{"formula": "Y5Al3C4", "sg": "P4/mbm", "xc": "r2SCAN", "unit-cell parameter a [Å]": 10.908, "unit-cell parameter c [Å]": 3.512, "observed": "a = 10.844, c = 3.523 Å (single crystal, single-crystal diffraction)"}
{"formula": "wurtzite AlN with La on 25% of the cation sites, with the dopants filling whole columns along c", "case": "stress-free, Al36La12N48 cell", "xc": "HSE06", "remark": "not checked against measurements", "a lattice parameter [Å]": 3.311, "c lattice parameter [Å]": 5.267}
{"formula": "ScCu4In", "sg": "F-43m", "xc": "r2SCAN", "unit-cell parameter a [Å]": 7.014}
{"formula": "ZrO₂:Mn (Pca2₁, 9.38% cation-site substitution, 4.69% of O sites vacant for charge balance)", "case": "no applied stress, one SQS realization with cell contents Zr₂₉Mn₃O₆₁", "xc": "PBEsol", "remark": "not checked against measurements; a more distorted form of the stress-free polar phase is lower", "a lattice parameter [Å]": 5.209, "b-axis length [Å]": 5.071, "c lattice parameter [Å]": 5.080}
{"formula": "perovskite SrTiO3 with 1 Ba for Sr in 4 formula units", "case": "(110) film at -2% biaxial strain, space group Pmm2, pseudocubic axes a ≤ b", "xc": "LDA", "remark": "not checked against measurements; for one orientation of the dopants", "unit cell parameter a [Å]": 3.868, "cell length b [Å]": 3.868, "unit cell parameter c [Å]": 3.802, "V/Z [Å3]": 56.84, "⟨B–X–B⟩ angle (B = octahedral cation, X = bridging anion) [degrees]": 172.2, "largest deviation of α, β or γ from 90° [degrees]": 1.9}
{"formula": "Ruddlesden-Popper phase Sr₃Ti₂O₇ with 2 Sn substituted for Ti in a cell of 2 formula units", "case": "lowest arrangement found, stress-free, space group P21/m, the ideal Ruddlesden-Popper cell's axes a ≤ b", "xc": "PBEsol", "remark": "not checked against measurements", "unit cell parameter a [Å]": 3.983, "cell length b [Å]": 3.983, "unit cell parameter c [Å]": 20.306, "V/Z [Å3]": 161.10, "⟨B–X–B⟩ angle (B = octahedral cation, X = bridging anion) [degrees]": 168.5, "largest deviation of α, β or γ from 90° [degrees]": 0.6}
{"formula": "D8m pentatungsten trisilicide", "xc": "RPBE", "unit-cell parameter a [Å]": 9.7088, "unit-cell parameter c [Å]": 5.0018, "observed": "a = 9.645, c = 4.97 Å (W5Si3 type)"}
{"formula": "calcium- and hafnium-codoped wurtzite GaN, with 16.7% and 16.7% of cation sites occupied, respectively", "case": "(0001) film, εxx = εyy = 0%, single SQS cell (Ga₃₂Ca₈Hf₈N₄₈)", "xc": "r2SCAN+rVV10", "remark": "not checked against measurements", "a lattice parameter [Å]": 3.348, "c lattice parameter [Å]": 5.286}
{"formula": "perovskite cell of 8 SrTiO₃ units with 3 of its titanium atoms replaced by tin", "case": "one SQS supercell relaxed to zero stress, P1 symmetry, pseudocubic a ≤ b ≤ c", "xc": "r2SCAN+rVV10", "remark": "not checked against measurements", "unit cell parameter a [Å]": 3.938, "cell length b [Å]": 3.939, "unit cell parameter c [Å]": 3.974, "V/Z [Å3]": 61.65, "⟨B–X–B⟩ angle (B = octahedral cation, X = bridging anion) [degrees]": 166.9, "largest deviation of α, β or γ from 90° [degrees]": 0.2}
{"formula": "wurtzite GaN with Zn on 8.33% of the cation sites and Ta on 4.17% of the cation sites", "case": "stress-free, one quasi-random Ga42Zn4Ta2N48 cell", "xc": "PBEsol", "remark": "not checked against measurements", "a lattice parameter [Å]": 3.199, "c lattice parameter [Å]": 5.202}
{"formula": "Hf₀.₅Zr₀.₅O₂:Tb (Pca2₁, 12.5% cation-site substitution, 3.12% of O sites vacant for charge balance)", "case": "no applied stress, one SQS realization with cell contents Hf₁₄Zr₁₄Tb₄O₆₂", "xc": "r2SCAN+rVV10", "remark": "not checked against measurements", "a lattice parameter [Å]": 5.263, "b-axis length [Å]": 5.084, "c lattice parameter [Å]": 5.133}
{"formula": "Pca2₁ HfO₂ with 6.25% Ti on the cation sites", "case": "(111) film, εxx = εyy = +1%, single SQS cell (Hf₃₀Ti₂O₆₄)", "xc": "r2SCAN+rVV10", "remark": "not checked against measurements", "a lattice parameter [Å]": 5.253, "b-axis length [Å]": 5.016, "c lattice parameter [Å]": 5.043}
{"formula": "Pca2₁ Hf₀.₅Zr₀.₅O₂ with 6.25% Sn on the cation sites", "case": "(001) film, εxx = εyy = -2%, single SQS cell (Hf₁₅Zr₁₅Sn₂O₆₄)", "xc": "r2SCAN+rVV10", "remark": "not checked against measurements", "a lattice parameter [Å]": 5.150, "b-axis length [Å]": 4.936, "c lattice parameter [Å]": 5.130}
{"formula": "wurtzite-structure GaN with 33.3% of its cation sites occupied by Lu", "case": "(0001) film, εxx = εyy = -2%, single SQS cell (Ga₃₂Lu₁₆N₄₈)", "xc": "r2SCAN", "remark": "not checked against measurements", "a lattice parameter [Å]": 3.298, "c lattice parameter [Å]": 5.387}
{"formula": "selenium-substituted ZnO in the wurtzite structure at an anion-site concentration of 8.33%", "case": "Zn₄₈O₄₄Se₄ supercell, cell shape and volume relaxed to zero stress", "xc": "r2SCAN", "remark": "not checked against measurements", "a lattice parameter [Å]": 3.294, "c lattice parameter [Å]": 5.313}
{"formula": "wurtzite-structure Al₀.₈₃Sc₀.₁₇N with 12.5% of its cation sites occupied by Gd", "case": "no applied stress, one SQS realization with cell contents Al₃₄Sc₈Gd₆N₄₈", "xc": "r2SCAN", "remark": "not checked against measurements", "a lattice parameter [Å]": 3.285, "c lattice parameter [Å]": 5.085}
{"formula": "wurtzite-structure AlN with 33.3% of its cation sites occupied by La", "case": "(0001) film, εxx = εyy = -3%, single SQS cell (Al₃₂La₁₆N₄₈)", "xc": "LDA", "remark": "not checked against measurements", "a lattice parameter [Å]": 3.247, "c lattice parameter [Å]": 5.490}
{"formula": "layered hexagonal AlN, held flat, with Si substituted on 6.25% of cation sites and 2.08% of cation sites left vacant for charge compensation", "case": "no applied stress, one SQS realization with cell contents Al₄₄Si₃N₄₈", "xc": "LDA", "remark": "not checked against measurements", "a lattice parameter [Å]": 3.263, "c lattice parameter [Å]": 4.104}
{"formula": "wurtzite-structure GaN with 8.33% of its cation sites occupied by Lu", "case": "(0001) film, εxx = εyy = +1%, single SQS cell (Ga₄₄Lu₄N₄₈)", "xc": "r2SCAN+rVV10", "remark": "not checked against measurements", "a lattice parameter [Å]": 3.253, "c lattice parameter [Å]": 5.171}
{"formula": "Nb₂B₃", "sg": "Cmcm", "xc": "r2SCAN", "unit-cell parameter a [Å]": 3.3084, "b-axis length [Å]": 19.4911, "unit-cell parameter c [Å]": 3.1277}
{"formula": "hexagonal AlN (layered, sheets fixed flat) with an average Y cation-site occupancy of 16.7% and the dopants in successively filled adjacent layers perpendicular to c", "case": "Al₄₀Y₈N₄₈ supercell, cell shape and volume relaxed to zero stress", "xc": "PBEsol", "remark": "not checked against measurements", "a lattice parameter [Å]": 3.459, "c lattice parameter [Å]": 4.268}
{"formula": "Pca2₁ ZrO₂ with 6.25% Ce on the cation sites", "case": "(001) film, εxx = εyy = +3%, single SQS cell (Zr₃₀Ce₂O₆₄)", "xc": "PBEsol", "remark": "not checked against measurements", "a lattice parameter [Å]": 5.432, "b-axis length [Å]": 5.229, "c lattice parameter [Å]": 5.010}
{"formula": "polar orthorhombic ZrO₂ (space group Pca2₁)", "case": "(111) film, εxx = εyy = +3%", "xc": "r2SCAN+rVV10", "remark": "not checked against measurements", "a lattice parameter [Å]": 5.344, "b-axis length [Å]": 5.125, "c lattice parameter [Å]": 5.130}
{"formula": "wurtzite-structure GaN with 8.33% of its cation sites occupied by Sc", "case": "(0001) film, εxx = εyy = -3%, single SQS cell (Ga₄₄Sc₄N₄₈)", "xc": "r2SCAN+rVV10", "remark": "not checked against measurements", "a lattice parameter [Å]": 3.109, "c lattice parameter [Å]": 5.283}
{"formula": "zb-AlN:Cr with Cr on 25% of cation sites", "case": "no applied stress, one SQS realization with cell contents Al₃₆Cr₁₂N₄₈", "xc": "LDA", "remark": "not checked against measurements; an electronic state is unsure", "a lattice parameter [Å]": 4.348}
{"formula": "zinc- and silicon-codoped wurtzite AlN, with 8.33% and 8.33% of cation sites occupied, respectively", "case": "(0001) film, εxx = εyy = 0%, single SQS cell (Al₄₀Zn₄Si₄N₄₈)", "xc": "r2SCAN+rVV10", "remark": "not checked against measurements", "a lattice parameter [Å]": 3.101, "c lattice parameter [Å]": 4.988}
{"formula": "BaPdAs", "sg": "P6̄m2", "xc": "r2SCAN", "remark": "without dispersion, so weakly bound layers or chains may lie too far apart", "unit-cell parameter a [Å]": 4.357, "unit-cell parameter c [Å]": 4.782}
{"formula": "planar-constrained hexagonal h-GaN with 50% of the cations replaced by Sc", "case": "no applied stress, one SQS realization with cell contents Ga₂₄Sc₂₄N₄₈", "xc": "LDA", "a lattice parameter [Å]": 3.491, "c lattice parameter [Å]": 4.442}
{"formula": "w-Al₀.₆₇Sc₀.₃₃N:(Si,C) with Si substituting 4.17% of cations and C substituting 4.17% of anions", "case": "no applied stress, one SQS realization with cell contents Al₃₀Sc₁₆Si₂C₂N₄₆", "xc": "r2SCAN", "remark": "not checked against measurements", "a lattice parameter [Å]": 3.267, "c lattice parameter [Å]": 4.995}
{"formula": "planar-constrained hexagonal h-Ga₀.₇₅Sc₀.₂₅N with 2.08% of the cations replaced by B", "case": "no applied stress, one SQS realization with cell contents Ga₃₅Sc₁₂BN₄₈", "xc": "PBEsol", "remark": "not checked against measurements", "a lattice parameter [Å]": 3.394, "c lattice parameter [Å]": 4.612}
{"formula": "Ge", "sg": "Fd-3m", "case": "under a constant hydrostatic pressure of 4 GPa", "xc": "PBEsol", "unit-cell parameter a [Å]": 5.577}
{"formula": "planar-constrained hexagonal h-GaN with 25% of the cations replaced by Sc", "case": "on a wurtzite-phase (0001) template at +3% epitaxial strain, single quasirandom Ga₃₆Sc₁₂N₄₈ supercell", "xc": "r2SCAN", "remark": "not checked against measurements", "a lattice parameter [Å]": 3.371, "c lattice parameter [Å]": 4.688}